When Mo1 Ti1 Zr2 in Fm-3m, no. 225 is calculated with r2SCAN meta-GGA, the density of states within about 0.2 eV of the Fermi level is 1.829 states/eV per atom and the mean Fermi velocity is 3.462 10⁵ m/s. When Al4 Ga1 Zn1 in P4/mmm, no. 123 (cell parameters taken from Mg4ZnGa) is calculated with DFT-LDA, the density of states within about 0.2 eV of the Fermi level is 0.462 states/eV per atom. We ran WC on Ga2 O1 Sc6 in Fm-3m, no. 225 (cell parameters taken from Sc6Al2O) and found that its density of states within about 0.2 eV of the Fermi level is 1.044 states/eV per atom. When Co1 Ir1 La1 Ti2 in Cmcm, no. 63 is calculated with BEEF-vdW, the density of states within about 0.2 eV of the Fermi level is 0.989 states/eV per atom. We ran r2SCAN+rVV10 on Co1 Ge1 Ti1 in P-62m, no. 189 (uniaxial strain ∥ [11-20]: -3.6%) and found that its density of states within about 0.2 eV of the Fermi level is 0.613 states/eV per atom, its spin polarisation near the Fermi level is 18.79 %, its largest spin moment on one atom is 0.616 μB, its energy relative to the unstrained cell is 11.86 meV/atom and its uniaxial stress, positive in tension is -7.852 GPa. When VIr2Zn in P4/mmm (-1% biaxial strain in the (001) plane) is calculated with vdW-DF-C09, the density of states within about 0.2 eV of the Fermi level is 0.755 states/eV per atom and the mean Fermi velocity is 5.033 10⁵ m/s. When Co1 Ir1 Nb1 in P6_3/mmc, no. 194 is calculated with r2SCAN meta-GGA, the density of states within about 0.2 eV of the Fermi level is 0.741 states/eV per atom. We ran AM05 on B19 TiAu in Pmma (+1.5% biaxial strain in the (001) plane, other dimensions held) and found that its density of states within about 0.2 eV of the Fermi level is 1.144 states/eV per atom, its mean Fermi velocity is 2.795 10⁵ m/s, its spin polarisation near the Fermi level is 11.48 %, its largest spin moment on one atom is 0.426 μB, its energy relative to the unstrained cell is 8.156 meV/atom and its mean in-plane stress, positive in tension is 4.998 GPa. Experimentally, TiAu (Pmma) has an ordered moment of 0.15 μB (for Ti, at 2 K, by neutron diffraction, on a polycrystal). When Au1 Ni1 Ru1 V1 in Pmmm, no. 47 is calculated with DFT (PBEsol), the density of states within about 0.2 eV of the Fermi level is 0.834 states/eV per atom, the mean Fermi velocity is 2.392 10⁵ m/s, the spin polarisation near the Fermi level is 34.09 %, the shear modulus (Hill average) is 116.6 GPa, the Young's modulus (Hill average) is 302.1 GPa and the largest spin moment on one atom is 0.361 μB. We ran DFT (PBEsol) on NbO-type tungsten mononitride ((001) in-plane biaxial strain of +2%) and found that its density of states within about 0.2 eV of the Fermi level is 0.300 states/eV per atom, its Drude plasma energy (mean over directions) is 5.430 eV, its Drude plasma energy (in the basal plane) is 5.438 eV, its Drude plasma energy (along c) is 5.415 eV, its resistivity times mean free path, ρλ (mean over directions) is 11.23 10⁻¹⁶ Ω m² and its resistivity times mean free path, ρλ (in the basal plane) is 11.28 10⁻¹⁶ Ω m². We ran r2SCAN meta-GGA on TaWRu3 in Cmcm and found that its density of states within about 0.2 eV of the Fermi level is 0.640 states/eV per atom. We ran SCAN+rVV10 on SrAg4Sb2 in R-3m (+1% uniaxial strain along [11-20]) and found that its density of states within about 0.2 eV of the Fermi level is 0.137 states/eV per atom.